Computed values

Calculations on WCuIrRh (F222) with PBEsol yield a volume of 14 Å³/atom.

Calculations on In2Ga3As2Sb3 (R3m) (-1% biaxial strain in the (10-10) plane) with HSE06 yield a volume of 28 Å³/atom.

With PBEsol, we obtain for LaTiRh2Zn (I-4m2, #119) a bulk modulus of 123 GPa.

Calculations on VCo (Pm-3m, #221) with PBEsol yield a density of states within about 0.2 eV of the Fermi level of 1.087 states/eV per atom, a mean Fermi velocity of 2.610 10⁵ m/s, a spin polarisation near the Fermi level of 66.07 % and a largest spin moment on one atom of 1.179 μB.

Calculations on Mg4SSe2Te (P-4m2, #115) with PET-OMAD-S (machine-learned potential) yield a bulk modulus of 44 GPa.

Calculations on VSn2S5Se (P3m1, #156) with PBEsol (remark: doubtful: it includes the strain energy of another functional's geometry) yield a formation energy of -0.5 eV/atom.

Calculations on GaAl4As5 (I-4m2, #119) with PET-OMAD-S+D3(BJ) (machine-learned potential) yield an elastic Debye temperature of 351.9 K.

Calculations on 2H-barium nickel trioxide with r²SCAN yield a lattice constant a of 5.649 Å, a lattice constant c of 4.779 Å, a density of 6.135 g/cm³, a mean distance to the nearest neighbour of 2.060 Å and a mean distance from Ni to its 6 nearest neighbours of 1.868 Å. Measurements on it find a = 5.625, c = 4.82 Å (powder X-ray diffraction).

With LAK, we obtain for magnesium telluride (F-43m, #216) ([001] axis strained uniaxially by +1%) a volume of 35 Å³/atom. When unstrained MgTe (P63mc) is measured, the volume is 33.00 Å³/atom (diffraction).

Calculations on HgGaCl (P3m1, #156) with vdW-DF-cx yield a hole mass (harmonic mean over directions) of 0.499 m_e.

With SCAN, we obtain for Ta5Cr (P-3m1, #164) a density of states within about 0.2 eV of the Fermi level of 1.146 states/eV per atom.

Calculations on BaSc2O2 (I4/mmm, #139) with r²SCAN yield a lowest optical phonon at the zone centre (negative if imaginary) of 45.09 cm⁻¹.

With PET-OMat-S (machine-learned potential), we obtain for Hg4Cu (I4/mmm, #139) (remark: without LO-TO splitting) a highest zone-center phonon frequency of 105 cm-1.

Calculations on Sr3In4O9 (R3, #146) with SevenNet-0 (machine-learned potential) yield a formation energy of -2.0 eV/atom.

Calculations on ScIn4N5 (I4/m, #87) with PBEsol (remark: without LO-TO splitting) yield a highest zone-center phonon frequency of 502 cm-1.

Calculations on InGa3BSb5 (R3m) with MACE-MPA-0 (machine-learned potential) (remark: without LO-TO splitting) yield a highest zone-center phonon frequency of 466 cm-1.

Calculations on HfRh2Zn (P4/mmm, #123) with LDA yield a computed band gap of 0.0 eV.

Calculations on TiAgAl (P6_3/mmc, #194) with EAM (force field) (remark: doubtful: it relaxed to a cell whose proportions differ from the given one's by over 8%; without LO-TO splitting) yield a highest zone-center phonon frequency of 268 cm-1.

Calculations on KLi2As (Pmmn, #59) with TM yield a volume of 22 Å³/atom.

Calculations on MgZnHg2SeTe3 (Pmm2, #25) with r²SCAN yield a hole mass (harmonic mean over directions) of 0.148 m_e.

Calculations on NaCdSb (P63/mmc) with PBEsol yield a formation energy of -0.2 eV/atom.

With r²SCAN, we obtain for Ag3BiS4 (I-42m, #121) a density of 5.500 g/cm³, a mean distance to the nearest neighbour of 2.524 Å, a lattice constant a of 5.842 Å, a lattice constant c of 11.69 Å and a mean distance from the S site to its 4 nearest neighbours of 2.530 Å.

With r²SCAN, we obtain for Na2HgSnSe4 (I-4) a mean electronic relative permittivity of 5.357 and a long-wavelength refractive index (mean over directions) of 2.314.

Calculations on lithium indium sulfide (I4_1/amd, #141) with MS2 yield a mean electron effective mass of 0.50 m_e.